First-principles data

- Cd2BaP2 (P-3m1, no. 164), biaxially strained by +1% in the (11-20) plane: PW91 (remark: doubtful) me* 0.09 mₑ
- Zn3SSe2 (P3m1, no. 156), +1% strain applied along the [1-100] axis: PBE+D3(BJ) directional harmonic mean hole mass ⟨1/mh*⟩⁻¹ 0.276 mₑ
- SnZrPb2O6 (P4mm, no. 99), biaxially strained by -0.75% in the (100) plane: GGA-PBEsol unit-cell parameter c 8.232 angstrom, volumetric mass density 8.578 g/cm3, ⟨dNN⟩ 2.136 angstrom, shortest Zr nearest-neighbour distance 1.999 angstrom, longest Zr–X distance (X = first-shell neighbor) 2.166 angstrom, relative change in the (100) interplanar spacing 0.514 %
- Fe2BiLaO6 (R3, no. 146): GGA-PBEsol density of states at the Fermi energy 0.490 states/eV per atom, spin polarization around the Fermi energy -100 %, maximum atom-resolved spin moment 3.445 Bohr magnetons
- ordered Si0.5Ge0.5 (Pmna, no. 53), biaxially strained by -1% in the (001) plane: r²SCAN lowest q = 0 optical phonon frequency ν_opt (minus sign if imaginary) 76.92 cm⁻¹
- InSbSe3 (R3m, no. 160), under 2 GPa: r²SCAN average DOS within approximately ±0.2 eV of the Fermi level 0.365 states/eV per atom
- ZrTi5N6 (C2/m): GGA-PBEsol average DOS within approximately ±0.4 eV of the Fermi level 0.408 states/eV per atom
- Hg2MgS2Se (I-4m2): PET-OMAD-S (machine-learned potential) (remark: without LO-TO splitting) maximum zone-center phonon frequency (no LO-TO splitting) 340 cm⁻¹
- B19 IrMo (Pmma, no. 51), +2% strain applied along the [010] axis: r²SCAN longest Mo–X distance (X = first-shell neighbor) 2.817 angstrom, average lateral strain -0.436 %
- Ni2PtFe (R-3m, no. 166), -0.5% strain applied along the [0001] axis: GGA-PBEsol average lateral strain 0.136 %
- ZnGeI6, isolated sheet: LDA calculated smallest direct gap 0.329 eV
- ZnHg2Te3 (C2, no. 5), (100) in-plane biaxial strain of +2%, no out-of-plane cell relaxation: PBE0@PBE calculated smallest direct gap 1.796 eV
- WN (P6_3/mmc, no. 194), biaxially strained by -3% in the (0001) plane: LDA average DOS within approximately ±0.2 eV of the Fermi level 0.331 states/eV per atom
- HgZnTe2 (R3m), +3.6% biaxial strain in the (11-20) plane: GGA-PBE calculated electronic band gap 0.00 eV
- CaPbF4 (R-3m): GGA-PBE K0 71 GPa
- InNi2Er5 (I4/mcm, no. 140): GGA-PBE lattice parameter along the a axis 7.602 angstrom, unit-cell parameter c 13.28 angstrom; vs lab value: a = 7.546, c = 13.233 Å (polycrystal, powder XRD)
- rhombohedral Sb, under 1.5 GPa: PET-OMat-S (machine-learned potential) (remark: without LO-TO splitting) maximum zone-center phonon frequency (no LO-TO splitting) 158 cm⁻¹; vs lab value: Sb (R-3m): highest zone-centre phonon = 150 cm⁻¹ (at room temperature, by Raman spectroscopy, on crystalline antimony of 99.999% purity)
- ferroelectric NaNO2, -0.8% strain applied along the [010] axis: GGA-PBEsol lowest q = 0 optical phonon frequency ν_opt (minus sign if imaginary) 128.2 cm⁻¹
- cubic Cs3Sb (Fm-3m, no. 225), -3% strain applied along the [110] axis: PBE+rVV10L me* 0.15 mₑ
- Si5GeN8 (Pm), +1.5% biaxial strain in the (001) plane: r²SCAN (remark: doubtful) strain energy per atom 6.712 meV atom⁻¹
- CdZnGeO4 (Imma), +0.5% biaxial strain in the (010) plane: GGA-PBEsol volume 11.6 Å3/atom
- Sn4S5Se3, sheet, -1% uniaxial strain in its plane, at right angles to a shortest lattice vector: PW91 (remark: doubtful) electron affinity 5.12 eV
- SnCo2Ta (Fm-3m, no. 225): GGA-PBEsol average DOS within approximately ±0.2 eV of the Fermi level 1.115 states/eV per atom, avg. Fermi velocity vF 1.675 10⁵ m/s, spin polarization around the Fermi energy -64.52 %, maximum atom-resolved spin moment 0.702 Bohr magnetons
- TaSe2 (P6_3/mmc, no. 194), biaxially strained by +0.75% in the (0001) plane: LDA average DOS within approximately ±0.2 eV of the Fermi level 0.836 states/eV per atom
- CuInRbN2 (P-4m2, no. 115): LAK average DOS within approximately ±0.2 eV of the Fermi level 0.136 states/eV per atom, spin polarization around the Fermi energy -98.08 %, maximum atom-resolved spin moment 0.431 Bohr magnetons
- ordered LiTa0.5Nb0.5O3 (R-3, no. 148): GGA-PBE (remark: doubtful: it includes the strain energy of another functional's geometry) ΔEf -2.61 eV atom⁻¹
- ZrSnS4, sheet: r²SCAN ionisation energy 6.94 eV
- Ga2Ni9Nb (P4/mmm, no. 123), biaxially strained by +2% in the (001) plane: LAK (remark: doubtful: the average over energy may be far from the value at the Fermi level itself, and can even change the other way) average DOS within approximately ±0.4 eV of the Fermi level 0.527 states/eV per atom
- MoCuLi2NaSe4 (P-42m, no. 111): PET-OMat-S (machine-learned potential) (remark: not the ground state) volume 25.0 Å3/atom
- ZnNi2Ge (Fm-3m, no. 225): GGA-PBEsol C44 83.56 GPa, Poisson's ratio (Voigt–Reuss–Hill average) 0.394
- MnPtSb (F-43m): LDA net magnetization 1.33 Bohr magnetons per atom; vs lab value: saturation moment per atom = 1.3 μB (C1b, approximate value)
- K2Te (Fm-3m), +4.5% shear strain between [001] and [110]: r2SCAN+D3(BJ) calculated electronic band gap 2.80 eV